wurtzite beryllium telluride, -2.25% (0001) biaxial strain, out-of-plane dimension fixed; r²SCAN; calculated lowest direct bandgap 3.538 eV; vs observed: unstrained BeTe (zinc blende, F-43m): smallest direct gap = 4.1 eV (300 K, optical reflection)
ordered Si2.5Ge0.5N4 (Pm, monoclinic); HSE06@PBE; calculated lowest direct bandgap 5.786 eV
cubic tungstia, (001)-plane biaxial strain: -1.5%; GGA-PBE; average volume per atom 14 Å³/atom; vs observed: unstrained WO3 (P21/c): volume = 13.24 Å³/atom (diffraction)
InGa2AlAs4 (Cm); GGA-PBE; average volume per atom 25 Å³/atom
Pb3Y5 (P6_3/mcm, hexagonal), (10-10)-plane biaxial strain: +3%; SCAN; electronic DOS in a window of about ±0.4 eV centered on the Fermi energy 0.607 states/eV per atom
ReWS4 (P-6m2, hexagonal); r²SCAN; electronic DOS in a window of about ±0.2 eV centered on the Fermi energy 0.574 states/eV per atom
SiC3 (P-4m2, tetragonal), (001)-plane biaxial strain: +1.5%; TPSS; calculated lowest direct bandgap 1.816 eV
GeZrO3 (Pm-3m, cubic); SevenNet-l3i5 (machine-learned potential); bulk modulus K 153 GPa